Simulation summary

According to PET-OMAD-S (machine-learned potential), elpasolite Cs2KAlF6 [Fm-3m] has a K$_0$ of 39 GPa.
At the r2SCAN level, tetragonal tantalum aluminum gallium germanide Ta$_8$AlGaGe$_2$ [No. 89] ((001) biaxial strain, ε = -2.4%) shows a cell volume per atom of 16.4 A^3/atom.
According to r2SCAN+D3(BJ), Sr2CdO3 [Immm] (remark: without LO-TO splitting) has a top zone-centre optical mode of 411 1/cm.
At the GFN1-xTB (tight binding) level, trigonal In$_6$NP$_4$As [No. 156] shows a K$_0$ of 63 GPa.
According to r2SCAN, orthorhombic intermetallic ZrV$_3$Co$_2$ [No. 42] has an average distance between Zr and its 15 nearest neighbours of 2.892 Å.
According to r2SCAN, tetragonal intermetallic Rh$_2$PdAl [No. 139] has a ρ$_{ph}$(300 K) in the ab plane of 47.17 μΩ·cm, a ρ$_{ph}$(300 K) along c of 61.05 μΩ·cm, an electron-phonon mass enhancement parameter λ of 0.910 and an electronic mean free path ℓ at 300 K of 2.278 nm.
At the TASK level, orthorhombic BeZn$_3$S$_2$Se$_2$ [No. 35] shows an electron effective mass of 0.28 m_0.
According to SevenNet-0 (machine-learned potential), cubic intermetallic HfRhCuSn [No. 216] has a cell volume per atom of 17.1 A^3/atom.
At the r2SCAN level, monoclinic PbBiO$_2$F [No. 11] shows a theoretical lowest direct bandgap of 2.867 eV.
At the PBEsol level, monoclinic intermetallic W$_5$Nb$_4$ [No. 12] shows a cell volume per atom of 16.4 A^3/atom.
At the PBEsol level, triclinic Ca$_2$As$_3$PN$_8$ [No. 1] shows an electron effective mass of 0.45 m_0.
At the HSE06 level, Mg3Cu2In [P4/mmm] (+1.5% biaxial strain in the (001) plane, other dimensions held) (remark: doubtful: this method may have relaxed the cell to another structure than the given one) shows a lowest q = 0 optical phonon frequency ν$_{opt}$ (minus sign if imaginary) of 63.28 1/cm.
According to PET-OMAD-S (machine-learned potential), monoclinic Cu$_2$HgSiSeTe$_3$ [No. 8] has a cell volume per atom of 26.0 A^3/atom.
At the r2SCAN level, Ba3HfZrTiO9 [P3m1] shows an electron effective mass of 0.73 m_0.
At the PET-OMAD-S (machine-learned potential) level, cubic sodium hydride NaH [No. 225] shows an E$_{form}$ of -0.21 eV per atom. When it is measured, the formation enthalpy is -56.31 kJ/mol (powder, tabulated standard enthalpy of formation).
According to HSE03, Ir2Cu2Ag [C2/m] has a cell volume per atom of 14.0 A^3/atom.
At the PBEsol level, Cd3MgS4 [Amm2] shows a theoretical energy gap of 1.43 eV.
According to PET-OMAD-S (machine-learned potential), rhombohedral MgCd$_3$Te$_3$Se [No. 160] has a lowest q = 0 optical phonon frequency ν$_{opt}$ (minus sign if imaginary) of 31.16 1/cm.
At the PET-MAD-S 1.6 (machine-learned potential) level, B2 RuAl [No. 221] ((110) biaxial strain, ε = +0.5%) shows a strain-induced change in total energy of 0.795 meV per atom and a mean in-plane stress (negative in compression) of 1.892 GPa.
According to rVV10, orthorhombic Au$_2$GeTe$_3$ [No. 36] (remark: doubtful: the cells may differ in a second way, such as a distortion that only some of them made, so their differences needn't come from the stated change; without LO-TO splitting) has a top zone-centre optical mode of 192 1/cm.
At the LDA level, cubic intermetallic Ir$_4$Mg$_3$In$_5$ [No. 215] shows an E$_{form}$ of -0.21 eV per atom.
At the r2SCAN+D3(BJ)+SOC level, monoclinic HfTeS$_4$ [No. 12] shows a cell volume per atom of 23.6 A^3/atom.
At the TASK level, Ba2CrSbO6 [Fm-3m] shows a magnetization M of 0.30 μB per atom.
At the PET-OMAD-S (machine-learned potential) level, RbGeH3 [R3m] shows a cell volume per atom of 17.6 A^3/atom.